DFT results

Measurements on unstrained Ba2BiSbO6 (R-3) find a volume of 15.66 Å³/atom (diffraction).
Task: estimate the vdW-DF2 result for Ba2BiSbO6 (space group R-3) (+0.5% biaxial strain in the (0001) plane).
Answer: cell volume per atom 17.1 Å³ per atom

Task: estimate the r2SCAN result for K2TlAs (space group Amm2).
Answer: cell volume per atom 36.1 Å³ per atom

Task: estimate the HSE06+D3 result for orthorhombic carbon bisulfide (space group Cmce) (under an applied pressure of 4 GPa).
Answer: cell volume per atom 20.5 Å³ per atom

Q: What does rev-vdW-DF2 give for trigonal molybdenum tin sulfide (MoSn4S10) (space group P-3m1)?
A: The cell volume per atom is 21.9 Å³ per atom.

Experiment gives AgSbF6 (Ia-3) a volume of 14.93 Å³/atom (diffraction).
Q: What does SCAN+rVV10 give for cubic silver(I) hexafluoroantimonate (space group Fm-3m)?
A: The cell volume per atom is 19.5 Å³ per atom.

Q: What does MACE-MPA-0 (machine-learned potential) give for trigonal ZnCoBa2O2S2 (space group P3m1) (under biaxial strain of +3.6% in the (0001) plane)?
A: The cell volume per atom is 23.0 Å³ per atom.

Task: estimate the PET-MAD-S 1.6 (machine-learned potential) result for orthorhombic Pb5Ge2Sn3 (space group Imm2) (under biaxial strain of -1% in the (010) plane).
Answer: cell volume per atom 35.4 Å³ per atom

Task: estimate the r2SCAN result for tetragonal CoPt6Al intermetallic (space group P4/mmm).
Answer: cell volume per atom 14.6 Å³ per atom